We ran DFT (r2SCAN) on Fe<sub>2</sub>TiGa (Fm-3m) and found that its formation enthalpy is -0.2 eV/atom. When SrHfS<sub>2</sub> (P6<sub>3</sub>/mmc) is calculated with DFT (r2SCAN), the formation enthalpy is -1.8 eV/atom. When RhGe (Pnma) is calculated with DFT (r2SCAN), the formation enthalpy is -0.6 eV/atom. Experimentally, it has a formation enthalpy of -110 kJ/mol (by direct synthesis calorimetry). We ran DFT (r2SCAN) on sodium magnesium hydride (Pnma) and found that its formation enthalpy is -0.3 eV/atom. Experimentally, it has a formation enthalpy of -145 kJ/mol (from hydrogen's equilibrium pressures). We ran DFT (r2SCAN) on RbBaF3 (P4/nmm) and found that its formation enthalpy is -3.6 eV/atom. We ran r2SCAN+rVV10 on ThNF (R-3m) and found that its formation enthalpy is -3.1 eV/atom. We ran DFT (r2SCAN) on LaRu2C2 (Fddd) and found that its formation enthalpy is -0.2 eV/atom. When CdBeSiTe<sub>4</sub> (I-4) is calculated with HSE06+D3, the formation enthalpy is -0.2 eV/atom. We ran DFT (r2SCAN) on SrAl<sub>3</sub> (Cmcm) and found that its formation enthalpy is -0.3 eV/atom. We ran DFT (r2SCAN) on Li<sub>2</sub>ZnIn<sub>2</sub>O<sub>5</sub> (Cm) and found that its formation enthalpy is -1.9 eV/atom. We ran r2SCAN+rVV10 on Ba<sub>3</sub>Se<sub>4</sub>I<sub>2</sub> (C2/c) and found that its formation enthalpy is -1.8 eV/atom. When strontium hydroxide bromide (C2/m) is calculated with DFT (r2SCAN), the formation enthalpy is -2.2 eV/atom. We ran DFT (r2SCAN) on akimotoite (magnesium metasilicate) and found that its formation enthalpy is -3.0 eV/atom. As measured, it has a formation enthalpy of -1509 kJ/mol (akimotoite, 298 K). We ran DFT (r2SCAN) on Rb<sub>2</sub>PtH<sub>6</sub> (P6<sub>3</sub>mc) and found that its formation enthalpy is -0.5 eV/atom. When Pd<sub>6</sub>Tl<sub>2</sub>B (P4/mmm) (NSP calculation) is calculated with DFT (r2SCAN), the formation enthalpy is -0.3 eV/atom. We ran DFT (r2SCAN) on orthorhombic scandium molybdate and found that its formation enthalpy is -2.7 eV/atom. When Ra<sub>2</sub>TeF<sub>2</sub> (I4/mmm) is calculated with r2SCAN+rVV10, the formation enthalpy is -3.3 eV/atom. When BaRh<sub>2</sub> (P6/mmm) is calculated with DFT-PBE, the formation enthalpy is 0.0 eV/atom. We ran HSE06+D3 on Nb6Mo3O18(SeO3)4(SeO4)2 (C2) and found that its formation enthalpy is -1.7 eV/atom. We ran DFT (r2SCAN) on ordered MgPtSn<sub>0.5</sub>Si<sub>0.5</sub> (P2<sub>1</sub>/m) and found that its formation enthalpy is -0.7 eV/atom. When MnOs (Pm-3m) is calculated with DFT (r2SCAN), the formation enthalpy is -0.1 eV/atom. When ScFe2Si2 (I4/mmm) is calculated with DFT (r2SCAN), the formation enthalpy is -0.5 eV/atom. When Ac<sub>4</sub>Rh<sub>3</sub>P (Pm-3m) is calculated with r2SCAN+rVV10, the formation enthalpy is -0.8 eV/atom. We ran DFT (LDA) on NaBa<sub>3</sub>SbO<sub>6</sub> (R-3c) and found that its formation enthalpy is -2.6 eV/atom. When ZrGeSb (P4/nmm) is calculated with DFT (r2SCAN), the formation enthalpy is -0.6 eV/atom. When LaAgC (P2<sub>1</sub>/c) (NSP calculation) is calculated with r2SCAN+rVV10, the formation enthalpy is -0.3 eV/atom. We ran DFT (r2SCAN) on LaTi<sub>6</sub>Rh<sub>3</sub> (Cmcm) and found that its formation enthalpy is -0.6 eV/atom. We ran DFT (r2SCAN) on BaOs<sub>2</sub>Al<sub>9</sub> (P6/mmm) and found that its formation enthalpy is -0.4 eV/atom. We ran r2SCAN+rVV10 on Cs<sub>4</sub>PdPtC<sub>4</sub> (P-3m1) and found that its formation enthalpy is -0.1 eV/atom. We ran r2SCAN+rVV10 on Pb<sub>3</sub>Bi (Pm-3m) and found that its formation enthalpy is 0.0 eV/atom. We ran r2SCAN+D4 on ThTeO<sub>4</sub> (P2<sub>1</sub>/c) and found that its formation enthalpy is -2.6 eV/atom. We ran DFT (r2SCAN) on PrYPd<sub>2</sub> (Pmmn) and found that its formation enthalpy is -0.9 eV/atom.